Computed values

compound & symmetry & method & result & experimental value \\
\hline
erbium monosilicide (ErSi) & No. 63 & optB86b-vdW & lattice constant a 4.207 Å; lattice constant b 10.382 Å; lattice constant c 3.787 Å & a = 4.195, b = 10.353, c = 3.779 Å (diffraction, on the paper's own axes) \\
palladium cobalt oxide delafossite & - & revPBE & bulk modulus 187 GPa & bulk modulus = 224 GPa (3-layer polytype, powder, high-pressure XRD to 10 GPa) \\
barium gadolinium niobate double perovskite & No. 87 & HSEsol & volume 15 Å³ per atom & volume = 15.33 Å³/atom (diffraction) \\
Ni4B3 & Pnma & r²SCAN+rVV10 & cohesive energy 5.80 eV per atom & - \\
chalcopyrite lithium gallium ditelluride & - & vdW-DF3-opt2 & lattice constant a 6.335 Å; lattice constant c 11.879 Å & a = 6.338, c = 11.701 Å (chalcopyrite, 300 K, powder XRD) \\
orthoferrite TbFeO3 & - & B3LYP & formation energy -2.8 eV per atom & formation enthalpy = -1372 kJ/mol (298.15 K, solid-state electrochemical cells and DSC) \\
K2EuSiSe5 & P21/c & LAK & formation energy -1.2 eV per atom & - \\
Pb2O3 & P21/c & DFT-HSE06 & calculated least direct gap 2.30 eV & - \\